DFT results

Task: estimate the LDA result for Fe2Co3Ag3 (P4mm) (remark: doubtful).
Answer: spin polarization near the Fermi level -56.62 %

Task: estimate the PBEsol result for Co<sub>2</sub>Pd<sub>2</sub>Mn (R3m) (ε<sub>biax</sub> = -2.4% in the (0001) plane).
Answer: spin polarization near the Fermi level -15.95 % and mean in-plane normal stress in the tension-positive convention -5.676 GPa

Q: What does RPBE give for Fe<sub>3</sub>NiN (Pm-3m) (external pressure of 6 GPa)?
A: The spin polarization near the Fermi level is -29.71 % and the maximum atom-resolved spin moment is 2.052 μB.

Q: What does AM05 give for SrBaRu2O6 (Fm-3m) (at 8 GPa)?
A: The spin polarization near the Fermi level is 5.95 % and the maximum atom-resolved spin moment is 0.525 μB.

Q: What does PBE give for FeCo2CSn (P4/mmm) (+0.75% biaxial strain in the (001) plane)?
A: The spin polarization near the Fermi level is -6.84 %, the maximum atom-resolved spin moment is 1.388 μB, the energy difference ΔE with respect to the unstrained lattice is 1.714 meV atom⁻¹ and the mean in-plane normal stress in the tension-positive convention is 2.999 GPa.

Q: What does PBEsol give for FeMnPdNi (Pmmm) (remark: doubtful)?
A: The spin polarization near the Fermi level is -41.02 %.

Task: estimate the r2SCAN result for VGe<sub>3</sub> (Pm-3n) (ε_[111] = +1.5%, uniaxial) (remark: doubtful).
Answer: spin polarization near the Fermi level -13.13 %

Task: estimate the PBE result for Tl2MnCoBr6 (P-3m1) (+2.25% biaxial strain in the (0001) plane, other dimensions held) (remark: doubtful).
Answer: spin polarization near the Fermi level -68.52 %

Task: estimate the r²SCAN+rVV10 result for Ba2CoWO6 (Fm-3m) (-0.75% biaxial strain in the (001) plane).
Answer: spin polarization near the Fermi level -100 % and maximum atom-resolved spin moment 2.697 μB
Experimentally, unstrained Ba2CoWO6 (cubic double perovskite, rock-salt ordered, Fm-3m) has an ordered moment of 2 μB (powder, for Co, 2 K, neutron diffraction).

Q: What does PBE give for IrCo<sub>2</sub> (C2/c) (ε<sub>biax</sub> = -0.75% in the (001) plane)?
A: The spin polarization near the Fermi level is 0.79 %, the maximum atom-resolved spin moment is 1.517 μB, the energy difference ΔE with respect to the unstrained lattice is 2.261 meV atom⁻¹ and the mean in-plane normal stress in the tension-positive convention is -3.615 GPa.

Q: What does LDA give for Fe<sub>2</sub>CoPd<sub>3</sub>Ni<sub>2</sub> (Pmmm) (ε<sub>biax</sub> = +1.5% in the (100) plane)?
A: The spin polarization near the Fermi level is -55.50 %, the maximum atom-resolved spin moment is 2.869 μB, the energy difference ΔE with respect to the unstrained lattice is 4.334 meV atom⁻¹ and the mean in-plane normal stress in the tension-positive convention is 3.685 GPa.

Q: What does PBE give for Sr<sub>2</sub>IrNiO<sub>6</sub> (I4/m) (remark: doubtful)?
A: The spin polarization near the Fermi level is 20.91 %.

Q: What does RPBE give for BaMnSb<sub>2</sub> (I4/mmm) (remark: not the ground state)?
A: The spin polarization near the Fermi level is -4.37 % and the maximum atom-resolved spin moment is 3.502 μB.
Experiment gives BaMnSb2 (I4/mmm) an ordered moment of 3.95 μB (for Mn, at 4 K, by neutron diffraction, on a single crystal).

Q: What does PBE give for Ba<sub>2</sub>RuVO<sub>6</sub> (P4/mmm) (remark: doubtful)?
A: The spin polarization near the Fermi level is -2.51 %.

Q: What does PBEsol give for BaSrMn2O6 (P4/mmm) (on the lattice of BaSrTa2O6) (remark: doubtful)?
A: The spin polarization near the Fermi level is 53.64 %.

Q: What does LDA give for Fe<sub>3</sub>Ir<sub>4</sub>Ni<sub>2</sub>Si<sub>3</sub> (P-3m1)?
A: The spin polarization near the Fermi level is -44.68 % and the maximum atom-resolved spin moment is 2.721 μB.